r²SCAN predicts that CaMgSi (calcium magnesium silicide) (Pnma, orthorhombic) has a calculated bandgap of 0.2 eV. In experiments on it, the band gap is 0.26 eV (photoemission).